K2Mn2(P2O7)F2 (Pbcn): calculated and measured properties

Volume: calculated: r²SCAN+U 13.84 Å³/atom | expt.: 13.85 Å³/atom (diffraction)